Computed values

Formula; Symmetry; Case; Method; Remark; Result; experimental value
Hf2TiVMo8; P-4m2; -; r²SCAN; -; atomic volume 17 A^3/atom; -
K2PtCl6-type K2TiCl6(111); -; 5.6-Å-thick slab; HSE06; -; computed min. direct gap 3.710 eV; -
Mg6Sn5Bi(001); Immm; 21.7-Å-thick slab; r2SCAN+D3(BJ); -; work function φ 3.8 eV; -
Ba3CaSr4Cd8; R3m; -; PBEsol; -; E_form -0.2 eV/atom; -
Pt8Ag3PdGe4; Cm; -; PET-OMAD-S (machine-learned potential); -; E_form -0.2 eV/atom; -
L12 Pt3Ag(311); Pm-3m; 4.8-Å-thick slab; optB88-vdW; doubtful: it includes the strain energy of another functional's geometry; surface energy 1.9 J m-2; -
CuB4O7; Cmcm; -; r²SCAN; -; maximum spin magnetic moment on a single atom 0.734 Bohr magnetons; -
rhombohedral perovskite LaGaO3; -; Nd_La defect, 1/6 substitution; HISS; doubtful; computed max. energy gap near EF 6.486 eV; undoped LaGaO3 (Pnma): band gap 4.4 eV
Ti4IrRh(101); P4/mmm; 11.6-Å-thick slab; HSE06; -; average DOS within approximately ±0.2 eV of the Fermi level 0.562 states/eV per atom; -
wurtsalt ZnZrN2; P3m1; Ge substituting for N (6-fold site), 1 in 18; r2SCAN+D3(BJ); -; substitution energy 4.2 eV; -
KRb3Li4Te4; I4mm; -; PBEsol; -; atomic volume 31 A^3/atom; -
MgPb3Sn2Te6; P-1; neutral Te vacancy (next to 2 Mg, 3 Pb and 1 Sn), 36-atom cell, from the pure elements; r²SCAN; -; defect formation energy 2.3 eV; -
TiMnFePt; F-43m; -; LDA; -; computed electronic band gap 0.0 eV; -
Hf2VGe2; P4/mbm; -; HSE06; -; E_form -0.7 eV/atom; -
low cristobalite (SiO2); -; (001) face, 7.0-Å-thick slab; LDA; doubtful: it includes the strain energy of another functional's geometry; surface energy 2.2 J m-2; SiO2 (phase not stated): mean surface energy 0.287 J/m²
Ba3Pt4Zn7; P-1; neutral Zn_Pt defect (7-fold site), 28-atom supercell, referenced to the pure elements; PET-OMat-S (machine-learned potential); -; defect formation energy 1.4 eV; -
YWO4; C2/c; -; PBEsol; -; frequency of the lowest Γ-point optical mode (negative values denote imaginary frequencies) -33.04 1/cm; -
Fe4Pt5; I4/mmm; neutral Pt vacancy (next to 6 Fe and 6 Pt), 27-atom cell; PBEsol; -; "average DOS within approximately ±0.4 eV of the Fermi level 0.990 states/eV per atom; spin polarization near the Fermi level -43.72 %; net magnetic moment of the simulation cell (spin only) 39.41 Bohr magnetons; maximum spin magnetic moment on a single atom 3.012 Bohr magnetons"; -
Ni2Al5; -; (001)-oriented film, roughly 10 Å in thickness, outermost Al sites occupied by In; HISS; doubtful; average DOS within approximately ±0.2 eV of the Fermi level 0.265 states/eV per atom; -
TiCu2Ga; Fm-3m; -; HSE06; -; "average DOS within approximately ±0.2 eV of the Fermi level 0.316 states/eV per atom; average electron speed at the Fermi level 6.674 10⁵ m/s"; -
Mg6GaAl; P4/mmm; -; HSE06; -; average DOS within approximately ±0.4 eV of the Fermi level 0.363 states/eV per atom; -
Cd2Hg2ZnSe2S3; Cm; -; MACE-MPA-0 (machine-learned potential); -; "G_VRH 15.34 GPa; polycrystalline Young's modulus (Hill) 41.49 GPa; largest normal-mode wavenumber at the simulation cell's Brillouin-zone center 267.4 1/cm; energy of mixing ΔE_mix (reference states: Cd2Hg2ZnS5 and Cd2Hg2ZnSe5, both in space group Cm) 0.306 meV/atom; VRH Poisson's ratio 0.352; polycrystalline longitudinal sound velocity 3.382 km/s"; -
NbRu6Al5; Immm; (001) surface, 6.4 Å film; SG4; -; average DOS within approximately ±0.2 eV of the Fermi level 0.853 states/eV per atom; -
Ga3As2Sb(10-10); P31m; 12.3-Å-thick slab; PBEsol; -; ionisation energy 4.8 eV; -
InSiO3; P-31m; -; r²SCAN; -; "energy at which optical absorption first reaches 10 per micrometre 3.909 eV; optical reflectance for 589 nm light 9.832 %; real refractive index (589 nm) 1.914; imaginary refractive index (589 nm) 0.000; real refractive index (193 nm) 1.966; imaginary refractive index (193 nm) 0.406"; -
Mn7CdO12; Im-3; -; r2SCAN+rVV10; -; "average DOS within approximately ±0.4 eV of the Fermi level 0.149 states/eV per atom; spin polarization near the Fermi level 99.78 %; maximum spin magnetic moment on a single atom 3.539 Bohr magnetons"; -
SbSeCl; -; N_Se defect in a sheet, 1/10 substitution; PBEsol; doubtful; work function φ 6.1 eV; -
La2AsSe; P4/mmm; neutral v_As defect, 32-site supercell; LDA; doubtful: the average over energy may be far from the value at the Fermi level itself, and can even change the other way; average DOS within approximately ±0.4 eV of the Fermi level 0.454 states/eV per atom; -
NbRhCu4; F-43m; -; r²SCAN; -; average DOS within approximately ±0.4 eV of the Fermi level 0.369 states/eV per atom; -
Sc2IrBiO8; Cmmm; neutral Ir_Sc defect, 24-site supercell; optB88-vdW; not the ground state; "net magnetic moment of the simulation cell (spin only) 0.061 Bohr magnetons; maximum spin magnetic moment on a single atom 0.047 Bohr magnetons"; -
Sr2Pd5P2; P4/mmm; -; optPBE-vdW; -; average DOS within approximately ±0.4 eV of the Fermi level 0.380 states/eV per atom; -
PbSn3Te4; Cmmm; -; PET-OMAD-S (machine-learned potential); -; compression modulus 45 GPa; -